Calculations on Hf3GeO8 (I-42m, no. 121) with DD-RSH-CAM with spin-orbit coupling yield a calculated DD-RSH-CAM minimum direct gap minus fundamental gap of 0.15 eV.
Calculations on the (100) facet of Zr6Ni16Al7 (Fm-3m, no. 225) (spin-unpolarized) with DFT-r2SCAN yield a surface formation energy of 2.3 J/m^2.
With r2SCAN+rVV10, we obtain for PrAuGa3 (I4mm, no. 107) a calculated density of 9.14 g/cm3, an E_hull (compound itself excluded from the hull) of -26 meV per atom and a D(EF) of 0.22 per eV per atom.
Calculations on ErNiIn (P-62m) with DFT-PBEsol yield a calculated density of 9.96 g/cm3, an E_hull (compound itself excluded from the hull) of 1 meV per atom and a D(EF) of 0.87 per eV per atom.
Calculations on ε1-Cu3Ge (Pmmn) with r2SCAN+rVV10 yield a calculated energy gap of 0.0 eV.
With DFT-PBEsol, we obtain for ScNi (Pm-3m) a V/N of 15 A^3/atom. In experiments on ScNi (Pm-3m), the volume is 15.94 Å³/atom (diffraction).
Calculations on NaAuGa3 (I4mm, no. 107) with r2SCAN+rVV10 yield a contribution of {001} to the surface area of the equilibrium crystal shape (ECS) of 2.3 %.
Calculations on a zirconium dopant on a vanadium site in β-V2O5 with r2SCAN+rVV10, against HSE06's band edges yield an EC − ED of 2.03 eV, an acceptor level position above Ev of 0.97 eV, an ionisation energy of the defect's deepest level with respect to the closer band edge of 0.97 eV, a defect-related photoluminescence (PL) peak energy of 0.99 eV and a classical carrier capture barrier ΔEb of 0.26 eV.